[r2SCAN meta-GGA] TiVW2C4 (No. 164) (remark: the magnetic order is undecided): maximum on-site magnetic moment = 0.74 μ_B, net magnetization = 0.13 T, spin polarization ratio at the Fermi energy (absolute value) = 63 %, lowest energy among non-FM spin configurations, referenced to FM = 1 meV per magnetic atom
[r2SCAN+U] La2NiTiO6 (No. 11): maximum on-site magnetic moment = 1.67 μ_B, net magnetization = 0.00 T, lowest energy among non-FM spin configurations, referenced to FM = -30 meV per magnetic atom; vs observed: La2NiTiO6 (P21/c): ordered moment = 2.05 μB (for Ni, 1.5 K, neutron powder diffraction)
[r2SCAN meta-GGA] Ti4N3 (No. 221): maximum on-site magnetic moment = 0.24 μ_B, net magnetization = 0.19 T, spin polarization ratio at the Fermi energy (absolute value) = 19 %, lowest energy among non-FM spin configurations, referenced to FM = 7 meV per magnetic atom
[r2SCAN+U] Zn3MnO4 (No. 156): maximum on-site magnetic moment = 3.96 μ_B, net magnetization = 0.00 T, lowest energy among non-FM spin configurations, referenced to FM = -125 meV per magnetic atom
[r2SCAN meta-GGA] Sr2Al (No. 12) (remark: the magnetic order is undecided): maximum on-site magnetic moment = 0.03 μ_B, net magnetization = 0.02 T, spin polarization ratio at the Fermi energy (absolute value) = 9 %
[r2SCAN+U] CuScO3 (Pnma): maximum on-site magnetic moment = 0.90 μ_B, net magnetization = 0.00 T, lowest energy among non-FM spin configurations, referenced to FM = -218 meV per magnetic atom
[r2SCAN meta-GGA] Fe2Ni (No. 164): maximum on-site magnetic moment = 2.87 μ_B, net magnetization = 2.17 T, spin polarization ratio at the Fermi energy (absolute value) = 72 %, lowest energy among non-FM spin configurations, referenced to FM = 151 meV per magnetic atom
[r2SCAN meta-GGA] TaMo3O8 (No. 1) (remark: the magnetic order is undecided): maximum on-site magnetic moment = 0.30 μ_B, net magnetization = 0.00 T, spin polarization ratio at the Fermi energy (absolute value) = 0.00 %
[r2SCAN+U] CuO (P21/c): maximum on-site magnetic moment = 0.64 μ_B, net magnetization = 0.00 T, lowest energy among non-FM spin configurations, referenced to FM = -70 meV per magnetic atom; vs observed: CuO (C2/c): ordered moment = 0.65 μB (for Cu)
[r2SCAN+U] Mg4VO5 (P-3m1): maximum on-site magnetic moment = 2.20 μ_B, net magnetization = 0.00 T, lowest energy among non-FM spin configurations, referenced to FM = -266 meV per magnetic atom
[r2SCAN+U] Zr2W2O7 (No. 227): maximum on-site magnetic moment = 1.43 μ_B, net magnetization = 0.00 T, lowest energy among non-FM spin configurations, referenced to FM = -194 meV per magnetic atom
[r2SCAN meta-GGA] MnFe2Rh3 (P-3m1): maximum on-site magnetic moment = 3.93 μ_B, net magnetization = 1.96 T, spin polarization ratio at the Fermi energy (absolute value) = 3 %, lowest energy among non-FM spin configurations, referenced to FM = 67 meV per magnetic atom
[r2SCAN meta-GGA] Co5Pt (No. 166): maximum on-site magnetic moment = 2.02 μ_B, net magnetization = 1.62 T, spin polarization ratio at the Fermi energy (absolute value) = 65 %, lowest energy among non-FM spin configurations, referenced to FM = 78 meV per magnetic atom
[r2SCAN meta-GGA] V6AlAs (No. 210) (remark: the magnetic order is undecided): maximum on-site magnetic moment = 0.07 μ_B, net magnetization = 0.06 T, spin polarization ratio at the Fermi energy (absolute value) = 13 %, lowest energy among non-FM spin configurations, referenced to FM = 0.0 meV per magnetic atom
[r2SCAN meta-GGA] Ca6NiIn (P21/m): maximum on-site magnetic moment = 0.20 μ_B, net magnetization = 0.00 T, spin polarization ratio at the Fermi energy (absolute value) = 0.00 %, lowest energy among non-FM spin configurations, referenced to FM = -35.9 meV per magnetic atom
[r2SCAN meta-GGA] TiRuO4 (No. 65): maximum on-site magnetic moment = 1.05 μ_B, net magnetization = 0.00 T, spin polarization ratio at the Fermi energy (absolute value) = 0.00 %, lowest energy among non-FM spin configurations, referenced to FM = -84.1 meV per magnetic atom
[r2SCAN+U] Ba4SrFeSb2O12 (No. 42) (remark: the magnetic order is undecided): maximum on-site magnetic moment = 3.15 μ_B, net magnetization = 0.00 T, lowest energy among non-FM spin configurations, referenced to FM = -1 meV per magnetic atom
[r2SCAN meta-GGA] Ba2Fe4OS5 (No. 25): maximum on-site magnetic moment = 3.08 μ_B, net magnetization = 0.00 T, lowest energy among non-FM spin configurations, referenced to FM = -91 meV per magnetic atom
[r2SCAN meta-GGA] Ti5Fe7Sb4 (No. 215): maximum on-site magnetic moment = 2.00 μ_B, net magnetization = 0.15 T, spin polarization ratio at the Fermi energy (absolute value) = 11 %
[r2SCAN meta-GGA] Y3Cu3O8 (P21): maximum on-site magnetic moment = 0.52 μ_B, net magnetization = 0.00 T
[r2SCAN meta-GGA] MnCo3 (No. 225): maximum on-site magnetic moment = 3.36 μ_B, net magnetization = 2.30 T, spin polarization ratio at the Fermi energy (absolute value) = 55 %, lowest energy among non-FM spin configurations, referenced to FM = 200 meV per magnetic atom; vs observed: Co0.75Mn0.25 (alloy, Fm-3m): ordered moment = 0.6 μB (for Co, average moment), saturation moment per atom = 0.5 μB (magnetisation)
[r2SCAN meta-GGA] CaMgFe3Si3N8 (P-4) (remark: the magnetic order is undecided): maximum on-site magnetic moment = 3.29 μ_B, net magnetization = 0.00 T, spin polarization ratio at the Fermi energy (absolute value) = 0.00 %, lowest energy among non-FM spin configurations, referenced to FM = -261 meV per magnetic atom
[r2SCAN+U] VO (No. 63): maximum on-site magnetic moment = 2.11 μ_B, net magnetization = 0.00 T, lowest energy among non-FM spin configurations, referenced to FM = -508 meV per magnetic atom
[r2SCAN meta-GGA] MnFeB (No. 12): maximum on-site magnetic moment = 2.55 μ_B, net magnetization = 0.00 T, spin polarization ratio at the Fermi energy (absolute value) = 0.00 %, lowest energy among non-FM spin configurations, referenced to FM = -5 meV per magnetic atom
[r2SCAN+U] NiTaO4 (No. 109): maximum on-site magnetic moment = 1.17 μ_B, net magnetization = 0.18 T, lowest energy among non-FM spin configurations, referenced to FM = 38 meV per magnetic atom
[r2SCAN meta-GGA] CaNi2O4 (No. 62): maximum on-site magnetic moment = 1.05 μ_B, net magnetization = 0.34 T, spin polarization ratio at the Fermi energy (absolute value) = 100 %, lowest energy among non-FM spin configurations, referenced to FM = 15 meV per magnetic atom
[r2SCAN meta-GGA] FeRh3Be16Al4 (P3m1) (remark: the magnetic order is undecided): maximum on-site magnetic moment = 1.21 μ_B, net magnetization = 0.00 T, spin polarization ratio at the Fermi energy (absolute value) = 0.00 %, lowest energy among non-FM spin configurations, referenced to FM = -13 meV per magnetic atom
[HSE06 hybrid DFT] NiPtO3 (No. 161): maximum on-site magnetic moment = 1.68 μ_B, net magnetization = 0.00 T, lowest energy among non-FM spin configurations, referenced to FM = -11 meV per magnetic atom
[r2SCAN+U] YTiO3 (No. 2): maximum on-site magnetic moment = 0.46 μ_B, net magnetization = 0.00 T; vs observed: YTiO3 (Pnma): ordered moment = 0.77 μB (powder, for Ti, low temperature, neutron diffraction), net moment = 0.168 μB/atom (in a field of 7 T along the easy axis, at 5 K, by SQUID magnetometry, on a single crystal)
[r2SCAN meta-GGA] MnFeSi2 (No. 225): maximum on-site magnetic moment = 0.30 μ_B, net magnetization = 0.14 T, spin polarization ratio at the Fermi energy (absolute value) = 50 %, lowest energy among non-FM spin configurations, referenced to FM = 4 meV per magnetic atom
[r2SCAN meta-GGA] Mn2AlB4 (No. 71): maximum on-site magnetic moment = 2.37 μ_B, net magnetization = 0.00 T, spin polarization ratio at the Fermi energy (absolute value) = 0.00 %, lowest energy among non-FM spin configurations, referenced to FM = -34 meV per magnetic atom
[r2SCAN meta-GGA] Cs4VSe4 (No. 218) (remark: the magnetic order is undecided): maximum on-site magnetic moment = 0.99 μ_B, net magnetization = 0.01 T, lowest energy among non-FM spin configurations, referenced to FM = -1 meV per magnetic atom